DFT results

Experiment gives C (Fd-3m) a band gap of 5.6 eV (diamond, 0 K). C in Fd-3m was studied in HSE06@PBE, where its calculated bandgap equals 5.27 eV.
Experiment gives CuLaO2 (R-3m) a volume of 18.10 Å³/atom (diffraction). 3R-CuLaO$_2$ was studied in DFT-r2SCAN, where its mean atomic volume equals 18.1 Å³/atom.
SrCu$_2$P$_2$ in I4/mmm was studied in DFT-r2SCAN, where its density of electronic states g(E) within roughly 0.2 eV on either side of the Fermi level equals 0.218 states/eV per atom.
SrSnTe2 in P4/mmm was studied in DFT-r2SCAN (remark: doubtful: the cell and its end members may not have kept one structure), where its alloy formation enthalpy from the Fm-3m parent compounds SnTe and SrTe equals 40.96 meV per atom.
Measurements on MgO (Fm-3m) find a highest zone-centre phonon of 401 cm⁻¹ (rocksalt, powder, IR absorption). Within DFT (LDA), MgO (remark: without LO-TO splitting) is found to have a top zone-centre optical mode of 409 1/cm.
Experiment gives unstrained ZnF2 (P42/mnm) a band gap of 7.0 eV. rutile ZnF$_2$ in P4$_2$/mnm (+1% (001) biaxial strain) was studied in DFT-PBEsol, where its calculated bandgap equals 3.38 eV.
Within DFT-r2SCAN, Rb$_3$VO$_8$ in I-42m is found to have a heat of formation of -1.45 eV per atom.
NbRhCoAl in P4mm was studied in DFT-PBE, where its heat of formation equals -0.55 eV per atom.
Within BLYP, In$_2$NP in R3m is found to have a density of electronic states g(E) within roughly 0.2 eV on either side of the Fermi level of 0.115 states/eV per atom.
Within DFT-PBEsol, B1 YS (-1.6% (001) biaxial strain) is found to have a bulk resistivity at room temperature of 16.9 μΩ·cm.
ε-TiH$_2$ ([001], [110] shear strain component = +2.25%) was studied in DFT-PBEsol, where its density of electronic states g(E) within roughly 0.2 eV on either side of the Fermi level equals 0.371 states/eV per atom, its mean Fermi velocity ⟨v$_F$⟩ equals 2.496 10⁵ m/s, its direction-averaged Drude plasma frequency equals 3.137 eV, its ρ$_{0λ}$ averaged over transport directions equals 15.66 10⁻¹⁶ Ω m², its E$_{strain}$ equals 0.165 meV per atom and its τ equals 0.441 GPa.
fluorite-type PtGa$_2$ in Fm-3m ([110], [001] shear strain component = +3.38%) was studied in PET-OMat-S (machine-learned potential), where its E$_{strain}$ equals 1.491 meV per atom and its τ equals 0.802 GPa.